Computed values

When La2MnAlO6 (P4/mmm) is calculated with PET-OMat-S (machine-learned potential), the lowest ω_opt(Γ) (< 0 if imaginary) is 57.87 cm⁻¹.
We ran SevenNet-0 (machine-learned potential) on NaLiSO (P3m1) and found that its lowest ω_opt(Γ) (< 0 if imaginary) is -72.01 cm⁻¹.
We ran r2SCAN on Cu2S (P43212) and found that its lowest ω_opt(Γ) (< 0 if imaginary) is 51.33 cm⁻¹.
When TiNbMo2 (C2/m) (+1.5% shear strain between [001] and [010]) is calculated with PET-OMat-S (machine-learned potential), the lowest ω_opt(Γ) (< 0 if imaginary) is 151.2 cm⁻¹.
When Sc2AlN3 (Immm) (-1.5% biaxial strain in the (001) plane) is calculated with CHGNet 0.3.0+D3(BJ) (machine-learned potential), the lowest ω_opt(Γ) (< 0 if imaginary) is 177.4 cm⁻¹.
When In5AlP4As2 (Cm) is calculated with PBEsol, the lowest ω_opt(Γ) (< 0 if imaginary) is 49.57 cm⁻¹.
We ran SevenNet-l3i5 (machine-learned potential) on Pb2ZrNbO6 (I4mm) and found that its lowest ω_opt(Γ) (< 0 if imaginary) is -39.01 cm⁻¹.
When ordered InGa0.5Al0.5O3 (Cm) is calculated with SevenNet-0 (machine-learned potential), the lowest ω_opt(Γ) (< 0 if imaginary) is -91.29 cm⁻¹.
We ran PBE on PbSn (R-3m) (+3% biaxial strain in the (10-10) plane, other dimensions held) and found that its lowest ω_opt(Γ) (< 0 if imaginary) is 26.72 cm⁻¹.
When ordered GaP0.5Sb0.5 (P-4m2) (on the lattice of In2PSb) is calculated with PBEsol+D3(BJ), the lowest ω_opt(Γ) (< 0 if imaginary) is 78.13 cm⁻¹.
When ordered Ta0.5Nb0.5C (P-6m2) (-2.4% biaxial strain in the (0001) plane) is calculated with LDA, the lowest ω_opt(Γ) (< 0 if imaginary) is 140.1 cm⁻¹.
When LuPtSn2 (P4/mmm) is calculated with PET-OMat-S (machine-learned potential), the lowest ω_opt(Γ) (< 0 if imaginary) is 32.30 cm⁻¹.
We ran PBEsol on hafnium(IV) silicate (F-43m) and found that its lowest ω_opt(Γ) (< 0 if imaginary) is 54.28 cm⁻¹, its mean electronic dielectric constant ε∞ is 2.243, its long-wavelength refractive index n∞ averaged over polarisation directions is 1.498 and its extraordinary minus ordinary refractive index is 0.000. In the lab, HfSiO4 (phase not stated) shows an electronic permittivity of 3.8.
We ran PBE on β-trigermanium tetranitride and found that its lowest ω_opt(Γ) (< 0 if imaginary) is 105.3 cm⁻¹, its mean electronic dielectric constant ε∞ is 5.259 and its long-wavelength refractive index n∞ averaged over polarisation directions is 2.293. In the lab, Ge3N4 (Fd-3m) shows a refractive index of 2.4 (Brillouin scattering combined with laser ultrasonics).
When ordered Hf0.5Zr0.5B (P4/mmm) is calculated with PET-MAD-S 1.6 (machine-learned potential), the lowest ω_opt(Γ) (< 0 if imaginary) is 146.5 cm⁻¹.
When RuPtMn2 (F-43m) is calculated with MACE-MPA-0 (machine-learned potential) (remark: not the ground state), the lowest ω_opt(Γ) (< 0 if imaginary) is 109.4 cm⁻¹.
When Pt3Ir5Si4 (P3m1) is calculated with MACE-MPA-0 (machine-learned potential), the lowest ω_opt(Γ) (< 0 if imaginary) is 55.72 cm⁻¹.
We ran CHGNet 0.3.0 (machine-learned potential) on hexagonal yttrium sesquioxide (P-3m1) (-1% biaxial strain in the (10-10) plane) and found that its lowest ω_opt(Γ) (< 0 if imaginary) is 118.2 cm⁻¹.
When WS2 (P63/mmc) (+1.2% biaxial strain in the (0001) plane) is calculated with PBE+D3(BJ), the lowest ω_opt(Γ) (< 0 if imaginary) is 29.48 cm⁻¹ and the mean electronic dielectric constant ε∞ is 11.74. Experimentally, unstrained WS2 (3R, R3m) has an electronic permittivity of 6.8 (along c, 77 K, derived from reflectance at 0.83 um, liquid-nitrogen temperature).
We ran r2SCAN on ordered Al0.5Ga0.5 (P4/mmm) and found that its lowest ω_opt(Γ) (< 0 if imaginary) is 140.1 cm⁻¹.
We ran PET-MAD-S 1.6 (machine-learned potential) on ZrTiO4 (P-4m2) (at 3 GPa) and found that its lowest ω_opt(Γ) (< 0 if imaginary) is -157.8 cm⁻¹.
When ordered In0.5Ga0.5N (R-3m) (at 16 GPa) is calculated with PBEsol, the lowest ω_opt(Γ) (< 0 if imaginary) is 151.8 cm⁻¹.
We ran r²SCAN+D3(BJ)-ATM on ordered MoSe1.25Te0.75 (Pm) (-0.5% biaxial strain in the (001) plane) and found that its lowest ω_opt(Γ) (< 0 if imaginary) is 22.20 cm⁻¹.
We ran MACE-MPA-0+D3(BJ) (machine-learned potential) on ordered YIn0.5Ga0.5S3 (P-6m2) and found that its lowest ω_opt(Γ) (< 0 if imaginary) is -135.8 cm⁻¹.
When In4AlP5 (R3m) is calculated with GFN1-xTB (tight binding), the lowest ω_opt(Γ) (< 0 if imaginary) is 34.85 cm⁻¹.
We ran LDA on ordered Sc0.5In0.25Al0.25N (Pmmm) and found that its lowest ω_opt(Γ) (< 0 if imaginary) is 42.16 cm⁻¹.
When hexagonal diamond elemental silicon (P63/mmc) is calculated with GFN1-xTB (tight binding), the lowest ω_opt(Γ) (< 0 if imaginary) is 90.01 cm⁻¹.
We ran PBEsol on pyrite-type cadmium peroxide and found that its lowest ω_opt(Γ) (< 0 if imaginary) is 79.95 cm⁻¹, its mean electronic dielectric constant ε∞ is 4.545, its long-wavelength refractive index n∞ averaged over polarisation directions is 2.132 and its extraordinary minus ordinary refractive index is 0.000.
We ran PBE on ordered In0.5Al0.5P0.5Sb0.5 (P3m1) and found that its lowest ω_opt(Γ) (< 0 if imaginary) is 46.05 cm⁻¹.
We ran MACE-MPA-0 (machine-learned potential) on TiCu (P-6m2) and found that its lowest ω_opt(Γ) (< 0 if imaginary) is 116.4 cm⁻¹.
When tetragonal tungsten silicide (-3% uniaxial strain along [100]) is calculated with PBEsol, the lowest ω_opt(Γ) (< 0 if imaginary) is 273.4 cm⁻¹.
When titanium monosilicide (Cmmm) (-3.6% uniaxial strain along [001], other dimensions held) is calculated with MACE-MPA-0 (machine-learned potential), the lowest ω_opt(Γ) (< 0 if imaginary) is 174.3 cm⁻¹.